First-principles data

- Y2PdInSn4 (space group P4/mmm, No. 123): GGA-PBE (remark: doubtful: it includes the strain energy of another functional's geometry) heat of formation -0.5 eV/atom
- SnSi4C2Ge3 (space group Cm), -2% biaxial strain in the (001) plane: r²SCAN lattice parameter along the a axis 11.97 Å, unit cell dimension b 3.587 Å, unit-cell parameter c 9.009 Å, mass density 4.612 g/cm³, average nearest-neighbor distance 2.065 Å, smallest first-neighbour distance of silicon 1.874 Å
- La2CuS4 (space group I4/mmm): SevenNet-0 (machine-learned potential) V/N 22 Å³/atom [measured: La2CuS4 (P21/c): volume 21.90 Å³/atom (diffraction)]
- SrCr2As2 (space group I4/mmm, No. 139), uniaxial strain ε = +3.6% along [001]: BLYP net magnetic moment μ 0.0 μ_B/atom
- ordered NbW0.5Mo0.5S4 (space group Pmm2, No. 25), in the unit cell of Nb2WMoSe8: DFT-LDA (remark: doubtful: the average over energy may be far from the value at the Fermi level itself, and can even change the other way) DOS within ~0.4 eV of EF 0.424 states/eV per atom
- ordered Hf0.25Zr0.25Ti0.5N (space group Pmmm, No. 47), (100) in-plane biaxial strain of -1.2%: GGA-PBEsol distance from Hf to its farthest first-shell neighbor 2.171 Å, (100) out-of-plane strain 0.753 %
- LaFeO3 (space group R3m, No. 160): HSE theoretical energy band gap 3.6 eV
- Na2PtO2 (space group Immm), +2.4% biaxial strain in the (001) plane: GGA-PBEsol electron effective mass 0.91 m_e
- HgPb2Sn (space group Cm, No. 8): GGA-PBEsol lattice parameter along the a axis 6.056 Å, unit cell dimension b 3.410 Å, unit-cell parameter c 10.78 Å, mass density 11.08 g/cm³, average nearest-neighbor distance 3.193 Å, lattice angle β of the conventional cell 98.98 °
- Fe2Pd (space group I4/mmm): MACE-MPA-0 (machine-learned potential) elastic tensor component C44 76.56 GPa, Voigt-Reuss-Hill Poisson ratio ν_VRH 0.343, longitudinal wave velocity of the polycrystalline aggregate 4.846 km s⁻¹, aggregate shear-wave velocity VS 2.372 km s⁻¹, Debye temperature from elastic wave velocities 333.6 K
- YAlO3 (space group R32, No. 155): GGA-PBEsol electron effective mass 0.46 m_e
- Cs2AgBiCl6 double perovskite (space group Fm-3m): GGA-PBE V/N 33 Å³/atom [measured: volume 31.43 Å³/atom (293 K, diffraction)]
- beta-Ge3N4, uniaxial strain ε = -0.75% along [1-100]: GGA-PBEsol strain energy per atom 0.477 meV per atom, uniaxial stress σ (positive in tension) -1.544 GPa
- Ce2CoZrO6 (space group Fm-3m): GGA-PBE net magnetic moment μ 0.3 μ_B/atom
- Zr10CrSb5 (space group I422), +1% uniaxial strain along [110]: GGA-PBEsol average strain perpendicular to the loading direction -0.256 %
- Ti6AlSiC4 (space group P-6m2, No. 187), +3% equibiaxial strain in (0001), other strain components zero: r²SCAN (remark: doubtful: the average over energy may be far from the value at the Fermi level itself, and can even change the other way) DOS within ~0.4 eV of EF 0.314 states/eV per atom